Calculated properties

Compound, Space group, System, Method, Remark, Result, experiment
Ga₃Al₃PSb₅, Pmm2, "neutral missing Sb atom (VSb) (site 3 of 5), 24-atom cell, from the pure elements", r2SCAN meta-GGA, -, E_form 3.11 eV, -
Mg₂CoZn₃, R-3m, "neutral antisite Mg on the Zn sublattice (MgZn), 24-atom cell", r2SCAN meta-GGA, -, average DOS within approximately ±0.4 eV of the Fermi level 0.445 states/eV per atom, -
TiTa₂Si₂, P4/mbm, "Ge atom occupying a Si lattice site (GeSi), 1 in 12", r2SCAN meta-GGA, -, substitution energy E_sub 0.66 eV, -
TlFeBr₃(001), Pnma, 22.6 Å film, DFT (PBEsol), -, work function 4.62 eV, -
AgZnCdAlS₄, I-4, -, r2SCAN meta-GGA, doubtful, directionally averaged hole effective mass (harmonic mean) 0.705 mₑ, -
Zr4CoNi3, Pmm2, "W substituting for Zr (next to 4 Co and 3 Ni), 1 in 16", r2SCAN meta-GGA, -, substitution energy E_sub 1.18 eV, -
Fe₃Pd₅, P4/mmm, -, PBEsol+DMFT, -, maximum PM-phase persistent d-shell moment 2.834 Bohr magnetons; maximum instantaneous local moment of a d shell 2.977 Bohr magnetons, -
Pt₂B, P6₃/mmc, "Se atom occupying a B lattice site (SeB), 1 in 8", HSE06 hybrid DFT, -, average DOS within approximately ±0.4 eV of the Fermi level 0.317 states/eV per atom, -
Co₂PtNi₃(0001), R-3m, 6.2 Å film, PBEsol+DMFT, -, calculated band gap Eg 0.00 eV, -
Au₂Ag₇Ga₂, C2/m, -, r2SCAN+SOC, -, average DOS within approximately ±0.4 eV of the Fermi level 0.264 states/eV per atom, -
Pd₃Se₄(110), C2/m, 10.9 Å film, HSE06 hybrid DFT, -, work function 5.38 eV, -
IrRhZnSi(110), F-43m, 6.3 Å film, DFT-LDA, -, work function 4.97 eV, -
CaCrNiAs₂, I-4m2, "Cu atom occupying a Cr lattice site (CuCr), 1 in 5", MACE-MPA-0 (machine-learned potential), -, substitution energy E_sub -0.22 eV, -
JBW zeolite SiO₂, -, "neutral missing Si atom (VSi) (site 1 of 2), 36-atom cell", r2SCAN meta-GGA, -, net spin magnetic moment per cell 4 Bohr magnetons; maximum site-projected spin moment 0.833 Bohr magnetons, -
Mo₂S₂SeTe, -, "Br atom occupying a Se lattice site (BrSe) in a sheet, 1 in 6", HSE06 hybrid DFT, -, lattice parameter a 3.287 Å; length of lattice vector b 5.631 Å; vertical distance between the top and bottom atoms 3.751 Å; average distance from the dopant site to its 3 nearest neighbors 2.656 Å; change in the in-plane area per atom 0.671 %, -
ScGa₂InO₆, C2/c, -, DFT (PBEsol), -, calculated band gap Eg 2.42 eV, -
Ca₂RhIn₃(10-10), P6₃/mmc, 15.3 Å film, GAM, doubtful: it includes the strain energy of another functional's geometry, surface formation energy 0.59 J/m2, -
CaNi3O4, Pm-3n, "neutral Ca vacancy, 32-atom cell", PBEsol+DMFT, -, maximum PM-phase persistent d-shell moment 1.389 Bohr magnetons; maximum instantaneous local moment of a d shell 1.670 Bohr magnetons, -
MoPt5Cu4, P4/mmm, -, DFT (PBEsol), -, wavenumber of the lowest-lying optical phonon at the Brillouin zone centre (negative if imaginary) 44.10 cm-1, -
Zr₂Ru₃In, P4/mmm, "neutral C interstitial defect (Cᵢ), 24-atom cell, from the pure elements", optB88-vdW, doubtful: it includes the strain energy of another functional's geometry, E_form 1.21 eV, -
Li₂YO₆I(11-20), R-3, 10.3 Å film, DFT-LDA, -, calculated band gap Eg 1.55 eV, -
TaNiCu, P-6m2, -, DFT (PBEsol), -, average DOS within approximately ±0.2 eV of the Fermi level 0.675 states/eV per atom; avg. Fermi velocity vF 4.550 10⁵ m/s; isotropic shear modulus μ (Hill approximation) 79.62 GPa; Young's modulus (Voigt–Reuss–Hill average) 212.6 GPa; stiffness matrix element C11 347.7 GPa; stiffness matrix element C12 181.0 GPa, -
CuAl4, I4/mmm, "Ge substituting for Al (next to 8 Al and 4 Cu), 25% Ge", r2SCAN meta-GGA, -, lattice parameter a 2.833 Å; c 19.07 Å; average distance from the dopant site to its 12 nearest neighbors 2.812 Å; ΔV/V (per-atom volumes) 3.585 %, -
Hf₂CuSi₄(001), Cmcm, 7.3 Å film, r2SCAN meta-GGA, doubtful: it includes the strain energy of another functional's geometry, surface formation energy 1.89 J/m2, -
cubic TiS2, Fd-3m, -, MACE-MPA-0 (machine-learned potential), -, average volume per atom 20.1 Å³ per atom, TiS2 (C2/m): volume = 39.12 Å³/atom (diffraction)
CsLaTe₂, R-3m, -, DFT (PBEsol), -, wavenumber of the lowest-lying optical phonon at the Brillouin zone centre (negative if imaginary) 51.02 cm-1, -
InGaSeTe, P63mc, -, DD-PBE0, -, calculated max. energy gap near EF 1.239 eV; calculated energy of the lowest unoccupied state relative to the highest occupied state 1.239 eV, -
YPdAuAg(100), I-4m2, 8.3 Å film, MS1, -, average DOS within approximately ±0.2 eV of the Fermi level 0.571 states/eV per atom, -
Al₃B₂As₅, I-4m2, "Ga atom occupying a B lattice site (GaB), 1 in 10", PET-OMat-S (machine-learned potential), -, substitution energy E_sub -1.44 eV, -
Li₂HgSiSe₄(100), I-42m, 14.3 Å film, optB86b-vdW, -, ionization energy 5.08 eV, -
MgSc₂Au₄In, -, "(11-20)-oriented film, about 12 Å thick ({110} on the underlying cubic axes), with Ga for the outermost In", HSE06 hybrid DFT, -, calculated band gap Eg 0.00 eV, -
Y2PtAs2, P63mc, "(10-10) surface, 14.7 Å film", HSE06 hybrid DFT, -, calculated band gap Eg 0.00 eV, -